Simulation summary

P4Ru6Ti (#187) | r2SCAN meta-GGA | average volume per atom 13.4 Å³ per atom
As3S6Sc (#148) | r2SCAN+rVV10 | average volume per atom 24.3 Å³ per atom
Mo2NbW3 (#74) | r2SCAN meta-GGA | average volume per atom 16.1 Å³ per atom
InGa7Bi8 (F-43m) | r2SCAN+rVV10 | average volume per atom 32.3 Å³ per atom
BeMgO2 (#122) | r2SCAN meta-GGA | average volume per atom 9.0 Å³ per atom
La2S3 (#62) | r2SCAN+rVV10 | average volume per atom 24.9 Å³ per atom; vs measured: volume 25.78 Å³/atom (diffraction)
Li3O10V5 (#2) | r2SCAN+U | average volume per atom 10.1 Å³ per atom
Sr3AlAs3 (Cmce) | r2SCAN meta-GGA | average volume per atom 28.8 Å³ per atom; vs measured: volume 28.48 Å³/atom (200 K, diffraction)
BaSrLaBiO6 (P-1) | HSE06 hybrid DFT | average volume per atom 16.4 Å³ per atom
Bi2STe2 (#166) | HSE06+D3 | average volume per atom 29.5 Å³ per atom; vs measured: volume 32.48 Å³/atom (diffraction)
Pd2Si2Y (#139) | DFT (PBEsol) | average volume per atom 16.6 Å³ per atom
BaHgSn (#194) | DFT (PBEsol) | average volume per atom 32.6 Å³ per atom; vs measured: volume 33.17 Å³/atom (diffraction)